{"formula": "tetragonal Cu2MgY2", "sg": "P4/mbm", "xc": "PBE", "net spin moment [Bohr magnetons per atom]": 0.0}
{"formula": "monoclinic Hf2Ag3F14", "sg": "C2/m", "lab value": "volume 14.76 Å³/atom (diffraction)", "xc": "PBE", "mean atomic volume [Å^3/atom]": 16}
{"formula": "trigonal ZnLi7Si", "sg": "P-3m1", "xc": "PBE", "heat of formation [eV per atom]": -0.2}
{"formula": "cubic Fe4PaP12", "sg": "Im-3", "xc": "HSE06", "calculated band gap Eg [eV]": 1.1}
{"formula": "trigonal HfNaON", "sg": "P3m1", "xc": "r2SCAN", "mean atomic volume [Å^3/atom]": 13}
{"formula": "trigonal WMnNaBr6", "sg": "P312", "xc": "r²SCAN+U", "volumetric mass density [g/cc]": 4.52, "signed distance to the hull of all other phases (positive above) [meV atom⁻¹]": 32}
{"formula": "hexagonal Ga2Ni3Lu", "sg": "P6/mmm", "xc": "r2SCAN", "heat of formation [eV per atom]": -0.5}
{"formula": "Lu3AlO6", "sg": "P21/c", "xc": "PBE", "volumetric mass density [g/cc]": 9.11, "signed distance to the hull of all other phases (positive above) [meV atom⁻¹]": 102, "atomisation energy per atom [eV per atom]": 6.77}